At the r2SCAN+U level, MnO<sub>6</sub>TeZn (P-31c) shows an average volume per atom of 11 A^3/atom.
At the r2SCAN+D4 level, ScTe<sub>4</sub>Zr (P2/m) shows a crystal density of 5.79 g/cm^3, an energy above the convex hull of competing phases of 62 meV per atom and a DOS(E<sub>F</sub>) of 0.35 per eV per atom.
According to HSE, β-Bi<sub>2</sub>O<sub>3</sub> has a magnetic moment per atom of 0.0 μB/atom.
According to HSE, Cd<sub>7</sub>Cs<sub>8</sub>F<sub>48</sub>FeIn<sub>8</sub> (Cm) has a theoretical VBM–CBM gap of 1.9 eV.
At the r2SCAN+rVV10 level, the (0001) surface plane of rhombohedral Bi<sub>2</sub>Se<sub>3</sub> shows an E<sub>vac</sub> − E<sub>VBM</sub> of 5.9 eV.
According to r²SCAN, the (112) surface plane of B<sub>2</sub>NbNi<sub>2</sub> (I4/mmm) has an electron work function of 4.8 eV.
According to r²SCAN, GdScO3 (P63cm) has a heat of formation of -3.8 eV per atom.
According to evGW0, wolframite InO<sub>4</sub>Ta (P2/c) has a theoretical VBM–CBM gap of 6.0 eV.
At the r²SCAN level, Cu<sub>3</sub>Pt<sub>4</sub>Si (I4/mmm) shows a heat of formation of -0.4 eV per atom.
According to HSEsol, Cs<sub>4</sub>P<sub>7</sub>S<sub>28</sub>SbSc<sub>4</sub> (P1) has a theoretical VBM–CBM gap of 2.9 eV.
At the GGA-PBEsol level, Co<sub>2</sub>PtTe<sub>6</sub> (P-31m) shows a G-modulus of 30 GPa and an elastic modulus (E) of 78 GPa.
According to r²SCAN, MoN<sub>2</sub>Sc (R-3m) has a crystal density of 6.65 g/cm^3, an energy above the convex hull of competing phases of 64 meV per atom, an E<sub>coh</sub> of 6.11 eV per atom and a DOS(E<sub>F</sub>) of 0.22 per eV per atom.
According to HSE, GdO<sub>3</sub>PdRb (C2/m) has a theoretical smallest valence-to-conduction band separation at the same k-point of 2.63 eV and a theoretical band-gap energy (incl. SOC) of 2.33 eV.
At the r²SCAN level, Ba<sub>2</sub>S<sub>4</sub>Th (Pbam) shows a crystal density of 4.88 g/cm^3, an energy above the convex hull of competing phases of -3 meV per atom and an E<sub>coh</sub> of 5.53 eV per atom.
According to vdW-DF-cx, rhombohedral Bi2Te3 (R-3m) has a crystal density of 7.84 g/cm^3 and an energy above the convex hull of competing phases of -54 meV per atom. Experimentally, it has a density of 7.74 g/cm³ (tellurobismuthite).
At the r2SCAN+rVV10, for its lowest face level, Bi<sub>2</sub>TeZr<sub>3</sub> (Cmcm) shows an E<sub>surf</sub> of 0.83 J/m^2 and a workfunction ϕ of 3.98 eV.
According to r²SCAN, N<sub>12</sub>PtTa<sub>11</sub> (R32) has a heat of formation of -1.1 eV per atom.
According to the study of adsorption in HSE06 (starting from r2SCAN's structures), the (001) surface plane of As<sub>2</sub>CuGa<sub>3</sub>Se<sub>2</sub> (P-4m2) has an adsorption energy E<sub>ads</sub> of H at the HSE06 level of 1.43 eV.
At the HSE level, HgN<sub>2</sub>Si (Pna2<sub>1</sub>) shows a magnetic moment per atom of 0.0 μB/atom.
According to r²SCAN, the (201) surface plane of Br<sub>4</sub>CdIn<sub>2</sub> (Pbam) has a surface energy per unit area of 0.1 J/m^2.
According to r2SCAN+U+rVV10, Na2FeCl4 (Pbam) has a magnetic moment per atom of 0.0 μB/atom.
According to r2SCANh, monoclinic Cu2GeS3 (Cc) has a magnetic moment per atom of 0.0 μB/atom.
According to r²SCAN, the dilute limit of Zn doping in hR24-B<sub>3</sub>W has a solution energy of Zn on the W site of 3.04 eV, a ΔH<sub>sol</sub>(Zn on W site) at saturation of 3.04 eV and a relaxation volume of Zn on the W site of 1.8 Å^3.
At the r2SCAN+rVV10 level, In<sub>3</sub>Rh (P4<sub>2</sub>/mnm) shows a magnetic moment per atom of 0.0 μB/atom.
At the r2SCAN+rVV10 level, the (0001) surface plane of 1T-Se<sub>2</sub>V shows a surface energy per unit area of 0.2 J/m^2.
At the HSE level, CaMg2N2 (P-3m1) shows a theoretical VBM–CBM gap of 3.3 eV. As measured, it has a band gap of 3.25 eV (powder, optical reflectance).
According to r2SCAN+rVV10, BrF<sub>2</sub>Nd (R-3m) has a depth of the in-gap state of the self-trapped hole of 2.44 eV, a self-trapping energy of the hole polaron of 0.77 eV and a hole hopping activation energy E<sub>a</sub> of 0.00 eV.
According to r²SCAN, Hf<sub>5</sub>Os<sub>4</sub>Zr (P4/mmm) has a bulk modulus K of 179 GPa.
At the r²SCAN level, O<sub>12</sub>P<sub>2</sub>SScTa (Cc) shows a heat of formation of -2.6 eV per atom.
According to r2SCAN+rVV10, against HSE06's band edges, a thorium-for-bismuth substitution (Th<sub>Bi</sub>) in BiS<sub>2</sub> (C2/m) has an E<sub>C</sub> − E<sub>D</sub> of 0.02 eV and a distance of the deepest charge transition level from the closer band edge of 0.02 eV.
At the r2SCAN+rVV10 level, the (001) surface plane of Ag<sub>2</sub>HgSe<sub>3</sub>SnTe (Cm) shows a surface energy per unit area of 0.3 J/m^2.
According to r²SCAN, K2CrO3 (Cmc21) has an average volume per atom of 18 A^3/atom.